DFT results

When Nb substituting for Bi in tetragonal scheelite BiVO4 (space group I41/a) (1 in 4) is calculated with DFT (r2SCAN), the lattice constant a is 5.030 Å, the lattice constant c is 11.37 Å, the mean distance from the doped site to its 8 nearest neighbours is 2.173 Å and the change in volume per atom is -5.684 %.
When In2Ga2Se3Te (space group Pm) is calculated with PBEsol+D3(BJ), the calculated band gap is 0.2 eV.
Experimentally, Sr3V2O8 (R-3m) has a = 5.619, c = 20.105 Å (powder, 295 K, combined X-ray and neutron Rietveld refinement). When Sr3V2O8 (space group R-3m) is calculated with hybrid DFT (HSE06), the lattice constant a is 5.642 Å, the lattice constant c is 20.06 Å, the density is 4.438 g/cm³, the mean distance to the nearest neighbour is 1.878 Å and the mean distance from Sr to its 6 nearest neighbours is 2.650 Å.
We ran DFT (LDA) on an As-for-Se substitution (AsSe) (site 3 of 4) in monoclinic HgCd2Se2Te (space group #8) (1 in every 12 substituted) (remark: doubtful: it includes the strain energy of another functional's geometry) and found that its substitution energy is 1.6 eV.
When the (100) surface of Ta2Ge (space group Pnma) (6.8 Å film) is calculated with hybrid DFT (HSE06), the density of states within about 0.2 eV of the Fermi level is 0.465 states/eV per atom.
In the lab, ZnTe (F-43m) shows an electron affinity of 3.5 eV (approximate value). We ran mTASK on a 2D form of rhombohedral zinc telluride (space group #166) (1-layer) and found that its electron affinity is 3.3 eV.
We ran DFT (LDA) on a 2D form of monoclinic Ga3In3STe5 (space group #8) (N = 2 layers) (remark: doubtful) and found that its ionization potential is 5.2 eV.
We ran hybrid DFT (HSE06) on Sc3GaO (space group P63/mmc) and found that its density of states within about 0.4 eV of the Fermi level is 0.665 states/eV per atom.
We ran DFT (PBEsol) on a Ti-for-Mn substitution (TiMn) in tetragonal Ni2CoMn (space group #123) (1 in every 8 substituted) and found that its substitution energy is -1.4 eV.
We ran DFT (r2SCAN) on a neutral interstitial Li atom (Li_i) in trigonal VCsS2O8 (space group #147) (36-atom supercell, elemental reference states) and found that its formation energy is -2.0 eV.
We ran hybrid DFT (HSE06) on a neutral missing Al atom (VAl) (site 2 of 2) in rhombohedral AlIn3NP3 (space group #160) (48-atom supercell, elemental reference states) (remark: doubtful: it includes the strain energy of another functional's geometry) and found that its formation energy is 3.6 eV.
We ran r2SCAN+rVV10 on a (110)-oriented tetragonal NiTiHf2 surface (space group #123) (6.6 Å slab) and found that its surface energy is 2.1 J/m².
When neutral Co on the Zn site (CoZn) in tetragonal ZnCoY2 (space group #123) (supercell of 32 atoms) is calculated with DFT (r2SCAN), the density of states within about 0.4 eV of the Fermi level is 0.620 states/eV per atom, the spin polarisation near the Fermi level is 5.08 %, the net spin moment of the cell is 6.741 μB and the largest spin moment on one atom is 1.583 μB.
We ran MACE-MPA-0 (machine-learned potential) on cubic CrK3H6 (space group #225) and found that its volume is 15 Å³ per atom.
We ran DFT (r2SCAN) on TlSe-type GaInTe2 and found that its lattice constant a is 8.545 Å and its lattice constant c is 6.784 Å.
When tetragonal HgLi2Br4 (space group #121) is calculated with DFT (r2SCAN), the lattice constant a is 5.921 Å and the lattice constant c is 11.68 Å.
We ran r2SCAN+rVV10 on a Br-for-Te substitution (BrTe) (site 1 of 4) in trigonal Mo4S3SeTe4 (space group #156) (1 in every 12 substituted) and found that its lattice constant a is 3.361 Å, its lattice constant c is 26.64 Å, its mean distance from the doped site to its 3 nearest neighbours is 2.596 Å and its change in volume per atom is -0.934 %.
We ran MS-PBEl on a (100)-oriented orthorhombic Cu2SiSSe2 surface (space group #36) (5.7 Å slab) and found that its electron affinity is 3.4 eV.
When Ti2NiAl (space group I4/mmm) is calculated with DFT (PBEsol) (remark: without LO-TO splitting), the highest zone-center phonon frequency is 323 cm⁻¹.
We ran DFT (PBEsol) on a film, in (100) orientation, of NiCoLaP2 (around 8 angstroms thick, outermost lanthanum swapped out for gadolinium) and found that its density of states within about 0.2 eV of the Fermi level is 0.648 states/eV per atom, its spin polarisation near the Fermi level is -6.81 % and its largest spin moment on one atom is 6.951 μB.
In experiments on Cu2O (Pn-3m), the volume is 12.97 Å³/atom (diffraction). When Cu2O (space group Cmcm) is calculated with hybrid DFT (HSE06), the volume is 14 Å³ per atom.
When orthorhombic In5ZnLa6 (space group #65) is calculated with DFT (PBEsol), the formation energy is -0.5 eV per atom.
We ran PBEsol+DMFT on trigonal VW3S4Se4 (space group #156) and found that its largest lasting moment of a d shell in the paramagnet is 0.519 μB and its largest instantaneous moment of a d shell is 1.847 μB.
When tetragonal Ni3RuY4 (space group #123) is calculated with hybrid DFT (HSE06), the density of states within about 0.4 eV of the Fermi level is 0.453 states/eV per atom.
When monoclinic indium vanadate (space group #12) is calculated with hybrid DFT (HSE06), the calculated widest gap near the Fermi level is 4.674 eV and the calculated gap between filled and empty levels is 4.674 eV.
We ran hybrid DFT (HSE06) on the (10-10) surface of Sc3IrGa5 (space group P-62m) (5.7 Å film) (remark: doubtful: it includes the strain energy of another functional's geometry) and found that its surface energy is 1.6 J/m².
When Ge substituting for P (site 4 of 8) in Ta3Nb5P8 (space group Cm) (1 in 16) is calculated with DFT (r2SCAN), the substitution energy is 1.9 eV.
When orthorhombic TiTa4Hf3Si4 (space group #38) is calculated with DFT (r2SCAN), the mean distance from Hf to its 15 nearest neighbours is 3.071 Å.
We ran vdW-DF-cx on the (100) surface of ZrIrAs (space group Imm2) (4.1 Å film) and found that its work function is 4.2 eV.
When a (100)-oriented tetragonal AlTiZrSc surface (space group #129) (8.3 Å slab) is calculated with MS1, the work function is 3.4 eV.
We ran optPBE-vdW on a F-for-N substitution (FN) (next to 6 Hf) in trigonal ZrHf3N2 (space group #164) (1 in every 12 substituted) and found that its density of states within about 0.4 eV of the Fermi level is 0.640 states/eV per atom.
When the (110) surface of Mg8La (space group I4/mmm) (6.8 Å film) is calculated with DFT (LDA), the work function is 3.5 eV.